Computed values

formula & symmetry & theory & calculated band gap [eV] & lab value \\
\hline
Cs$_{2}$TiW$_{3}$O$_{12}$ & R$\bar{3}$m, #166 & DFT-HSE06 & 3.9 & CsTi0.5W1.5O6 (alloy, Fd-3m): band gap = 3.5 eV (diffuse reflectance) \\
Ra$_{2}$EuBiO$_{6}$ & C2/m, #12 & DFT-r2SCAN & 0.4 & - \\
Fr$_{2}$AmCl$_{8}$ & C2/m, #12 & DFT-HSE06 & 2.1 & - \\
LaGaOS$_{2}$ & Pca2$_{1}$, #29 & DFT-HSE06 & 3.6 & LaGaOS2 (Pbcm): band gap = 3.0 eV (diffuse reflectance) \\
calcium-ferrite-type CaGa2O4 & Pnma & GW (G0W0 from r²SCAN) & 5.7 & - \\
Rb$_{4}$In$_{2}$S$_{5}$ & P$\bar{1}$, #2 & DFT-HSE06 & 3.1 & - \\
FeSc2TiO6 & P1 & DFT-HSE06 & 2.6 & - \\
Cs$_{2}$BO$_{2}$(OH) & Pnma, #62 & DFT-HSE06 & 4.7 & - \\
LiBaBiSe$_{3}$ & P2$_{1}$/m, #11 & r²SCAN+rVV10 & 1.8 & - \\
Ca$_{5}$Ga$_{2}$P$_{6}$ & Pbam, #55 & DFT-r2SCAN & 0.5 & - \\
BaAgCd$_{2}$F$_{8}$ & P$\bar{1}$, #2 & DFT-HSE06 & 3.0 & - \\
AuTeI & P2$_{1}$/c, #14 & r²SCAN+rVV10 & 1.1 & optical gap = 0.9 eV (approximate value, spectral reflectance) \\
ZrTiRh2 & P4/mmm & DFT-r2SCAN & 0.0 & - \\
Ag$_{3}$HfF$_{9}$ & Cc, #9 & DFT-r2SCAN & 0.5 & - \\
Mg$_{6}$Pd$_{5}$Zn & Immm, #71 & DFT-r2SCAN & 0.0 & - \\
C13H16ClNOS & P-1 & DFT-HSE06 & 4.5 & - \\
CeAg8Se6 & R-3 & DFT-r2SCAN & 0.7 & - \\
GdVOSe$_{2}$ & C2/m, #12 & DFT-HSE06 & 0.6 & - \\
C$_{6}$H$_{6}$BrN$_{5}$ & P2$_{1}$, #4 & DFT-HSE06 & 3.3 & - \\
Rb2Na4Co2O5 & P42/mnm & DFT-HSE06 & 3.2 & - \\
MnPtO4 & I41md & DFT-HSE06 & 1.3 & - \\
Ba6UO8 & Fm-3m & DFT-HSE06 & 0.0 & - \\
Mg2CdAs2 & P3m1 & DFT-r2SCAN & 0.9 & - \\
Ca$_{6}$GeO$_{8}$ & Fm$\bar{3}$m, #225 & DFT-HSE06 & 4.4 & - \\